{"compound": "MnCr2O4", "space_group": "F-43m", "method": "DFT (PBEsol)", "largest local magnetic moment (spin contribution) [μB]": 3.798}
{"compound": "La3MnSnO8", "space_group": "Cmcm", "method": "PBE+U", "largest local magnetic moment (spin contribution) [μB]": 2.080}
{"compound": "LiCo2Sn6", "space_group": "P4/mbm", "method": "DFT (PBE)", "largest local magnetic moment (spin contribution) [μB]": 0.000}
{"compound": "alpha-MnS", "space_group": "Fm-3m", "method": "hybrid DFT (HSE06)", "remark": "not the ground state", "largest local magnetic moment (spin contribution) [μB]": 4.525, "experimental value": "ordered moment 5 μB (α, for Mn, 4.2 K)"}
{"compound": "La3FeAl2O9", "space_group": "P4/mmm", "method": "DFT (PBEsol)", "remark": "doubtful", "largest local magnetic moment (spin contribution) [μB]": 2.219}
{"compound": "CoZrH3", "space_group": "Cmcm", "system": "ferromagnetic order", "method": "vdW-DF2", "remark": "doubtful", "largest local magnetic moment (spin contribution) [μB]": 0.844}
{"compound": "CdCl2-type CoCl2", "space_group": "R-3m", "system": "-0.8% uniaxial strain along [11-20]", "method": "r²SCAN+rVV10", "largest local magnetic moment (spin contribution) [μB]": 2.615, "experimental value": "unstrained CoCl2 (rhombohedral, R-3m): ordered moment 3.1 μB (for Co, neutron diffraction)"}
{"compound": "Ni9Al2Ge", "space_group": "P4/mmm", "system": "+0.75% equibiaxial strain in (100)", "method": "DFT (PBEsol)", "largest local magnetic moment (spin contribution) [μB]": 0.237, "strain energy per atom [meV atom⁻¹]": 0.946, "average in-plane stress (σxx + σyy)/2 (tensile > 0) [GPa]": 1.740}
{"compound": "YFe4P2", "space_group": "P42/mnm", "method": "DFT (PBE)", "largest local magnetic moment (spin contribution) [μB]": 0.940}
{"compound": "LiNbO3-type MnSnO3", "system": "-2% equibiaxial strain in (0001)", "method": "DFT (PBEsol)", "remark": "doubtful: differences from other cells or methods may come from unequal k-meshes, smearings or other settings", "largest local magnetic moment (spin contribution) [μB]": 3.850}
{"compound": "YNiBO4", "space_group": "Pnma", "method": "DFT (r2SCAN)", "largest local magnetic moment (spin contribution) [μB]": 1.710}
{"compound": "LiMnCO4", "space_group": "Pnma", "method": "PBE+U", "largest local magnetic moment (spin contribution) [μB]": 3.880}
{"compound": "MnZnTe2", "space_group": "Cm", "system": "-0.75% equibiaxial strain in (010)", "method": "DFT-LDA", "largest local magnetic moment (spin contribution) [μB]": 4.564}
{"compound": "BaMnSb2", "space_group": "I4/mmm", "system": "at 3 GPa", "method": "WC", "largest local magnetic moment (spin contribution) [μB]": 3.713, "experimental value": "BaMnSb2 (I4/mmm): ordered moment 3.95 μB (for Mn, at 4 K, by neutron diffraction, on a single crystal)"}
{"compound": "Mn3S2Se", "space_group": "I-4m2", "system": "ferromagnetic order", "method": "revPBE", "largest local magnetic moment (spin contribution) [μB]": 4.757}
{"compound": "Sr3ZnIrO6", "space_group": "R-3c", "method": "DFT (PBE)", "largest local magnetic moment (spin contribution) [μB]": 0.548, "experimental value": "ordered moment 0.87 μB (rhombohedral A3BB'O6 chain structure, for Ir, 1.5 K, neutron powder diffraction refinement)"}
{"compound": "Sr3Ni2O5", "space_group": "Immm", "system": "-2.4% equibiaxial strain in (100)", "method": "PBE+U", "largest local magnetic moment (spin contribution) [μB]": 1.162}
{"compound": "Rb2MnO3", "space_group": "Cmce", "method": "DFT (r2SCAN)", "largest local magnetic moment (spin contribution) [μB]": 2.830}
{"compound": "rutile VO2", "method": "hybrid DFT (HSE06)", "largest local magnetic moment (spin contribution) [μB]": 0.838}
{"compound": "rutile FeF2", "space_group": "P42/mnm", "system": "biaxially strained by +2% in the (001) plane, cell otherwise fixed", "method": "PBE+D2", "largest local magnetic moment (spin contribution) [μB]": 3.347, "experimental value": "unstrained FeF2 (P42/mnm): ordered moment 4 μB (for Fe, 23 K)"}
{"compound": "Mg2Cr2Ta2O9", "space_group": "C2/c", "method": "PBE+U", "largest local magnetic moment (spin contribution) [μB]": 3.740}
{"compound": "NiHfO3", "space_group": "R3c", "method": "mBJ", "largest local magnetic moment (spin contribution) [μB]": 1.769}
{"compound": "Ba5Fe2SbO10", "space_group": "I4/mmm", "method": "PBE+U", "largest local magnetic moment (spin contribution) [μB]": 4.130}
{"compound": "BiI3-type FeCl3", "method": "DFT-LDA", "remark": "not the ground state", "largest local magnetic moment (spin contribution) [μB]": 3.861, "experimental value": "ordered moment 4.3 μB (for Fe, at 4.2 K, by neutron diffraction)"}
{"compound": "ordered CoW0.5Mo0.5O4", "space_group": "P2", "method": "r²SCAN+rVV10", "largest local magnetic moment (spin contribution) [μB]": 2.667}
{"compound": "Mg4InFeO7", "space_group": "P63/mmc", "method": "PBE+U", "largest local magnetic moment (spin contribution) [μB]": 4.320}
{"compound": "ReAg2Cl6", "space_group": "R-3", "system": "-1.6% biaxial strain in the (0001) plane", "method": "HSE06@PBE", "largest local magnetic moment (spin contribution) [μB]": 2.130}
{"compound": "Cr3Fe2Si3", "space_group": "Ibam", "method": "DFT (PBE)", "largest local magnetic moment (spin contribution) [μB]": 1.350}
{"compound": "Sr6Co3NiO12", "space_group": "P1", "method": "DFT (r2SCAN)", "largest local magnetic moment (spin contribution) [μB]": 2.770}
{"compound": "NaVO2", "space_group": "R-3m", "system": "+1.5% equibiaxial strain in (001)", "method": "DFT (PBE)", "remark": "not the ground state", "largest local magnetic moment (spin contribution) [μB]": 1.510, "experimental value": "unstrained NaVO2 (C2/m): ordered moment 0.98 μB (powder, for V)"}
{"compound": "Bi3FeO6", "space_group": "P31c", "method": "PBE+U", "largest local magnetic moment (spin contribution) [μB]": 4.130}
{"compound": "Cs2Mn4O9", "space_group": "I-42d", "method": "PBE+U", "largest local magnetic moment (spin contribution) [μB]": 3.050}